Calculated properties

When RaPbF4 (P4/nmm) is calculated with r2SCAN+rVV10, the energy above hull is 6 meV/atom, the cohesive energy is 4.73 eV/atom, the density is 7.96 g/cm³ and the formation energy with spin-orbit coupling is -3.289 eV/atom. When AgZnGa2 (P4/mmm) is calculated with r2SCAN, the field gradient Vzz (Ga) is 0.27 ×10²¹ V/m², the field gradient's asymmetry (Ga) is 0.44, the quadrupole coupling size (Ga) is 1.13 MHz and the highest NQR line (Ga) is 0.583 MHz. We ran r2SCAN on LaRuGe (P4/nmm, No. 129) and found that its wavelength (dip in reflectance) is 470 nm and its reflectance (dip in reflectance) is 41 %. When spinel Cu2GeO4 (I41/amd) is calculated with r2SCAN, the electron density of states mass is 21 m_e, the effective density of conduction states at 300 K is 2.4e+21 per cm³, the distance to the next conduction band of its spin is 0.00 eV, the hole mass is 6.1 m_e, the hole density of states mass is 16 m_e and the effective density of valence states at 300 K is 1.6e+21 per cm³. We ran r2SCAN on CaAu₂Si (Cmcm, No. 63) and found that its absorption of a small sphere in water (400 to 700 nm) is 14 μm²/μm³ and its absorption of a small sphere in water (700 to 1350 nm) is 7.2 μm²/μm³. When SrNi₃Zn₉ (C2/m, No. 12) is calculated with r2SCAN, the nearest neighbours (Ni–Zn) is 2.47 Å and the nearest neighbours (Sr–Zn) is 3.05 Å. When C₁₂H₈CdCl₂N₂ (C2/c, No. 15) is calculated with r2SCAN+rVV10, the nearest neighbours (H–C) is 1.08 Å, the nearest neighbours (N–C) is 1.32 Å, the nearest neighbours (C–C) is 1.36 Å, the nearest neighbours (N–Cd) is 2.36 Å and the nearest neighbours (Cd–Cl) is 2.57 Å. When La₅Rh₂Ag (I4/mcm, No. 140) is calculated with r2SCAN, the mean Bader charge (La) is 1.05 e, the mean Bader charge (Rh) is -1.80 e and the mean Bader charge (Ag) is -1.63 e. When MnPaF6 (R-3) is calculated with r2SCAN+U shifted to the HSE06 gap, the onset of direct absorption at 1 per μm is 5.71 eV, the calculated onset above band gap is 2.15 eV, the onset of direct absorption at 10 per μm is 5.83 eV, the direct absorption at 589 nm is 0.00 per μm and the efficiency of an ideal solar cell 0.5 μm thick by direct absorption is 0.0 %. We ran r2SCAN+U on SrMoF₆ (C2/m, No. 12) and found that its mean electron effective mass is 6.70 m_e. We ran r2SCAN on Ti₃ZnN (P6₃/mmc, No. 194) and found that its mean Bader charge (Ti) is 1.14 e, its mean Bader charge (Zn) is -1.54 e and its mean Bader charge (N) is -1.87 e. Experiment gives BiVO4 (C2/c) a quadrupole coupling of 4.97 MHz (for V, for ⁵¹V, by solid-state nuclear magnetic resonance, on a polycrystal). When BiVO4 (C2/c) is calculated with r2SCAN, the quadrupole coupling size (V) is 2.83 MHz and the highest NQR line (V) is 0.578 MHz.